DFT results

Formula & Space group & System & experiment & Theory & Calculated E$_{g}$ [eV] \\
\hline
hexagonal GaP & No. 186 & 10 GPa & GaP (P63mc): band gap 2.19 eV (nanostructure, film, 10 K, photoluminescence excitation) & PBE0@PBE & 2.67 \\